Calculated properties

RS-DDH run on ilmenite-type zinc tin trioxide (space group R-3, no. 148) finished: calculated minimum direct band gap = 4.062 eV; vs measured: band gap 3.7 eV (powder, optical absorption)
HLE16 run on BClBrI (space group P21/m, no. 11) finished: calculated minimum direct band gap = 3.982 eV
PBE0 run on RbMgZnBO3Br2 (space group R3), on the lattice of KMgZnBO3Br2 finished: calculated minimum direct band gap = 6.383 eV
HSE06+D3 run on HgPtCl6 (space group C2/m, no. 12), uniaxially strained by +1.5% along [001] finished: calculated minimum direct band gap = 2.594 eV, ΔE vs. the undeformed cell = 0.334 meV per atom, axial stress under uniaxial loading (tensile positive) = 0.344 GPa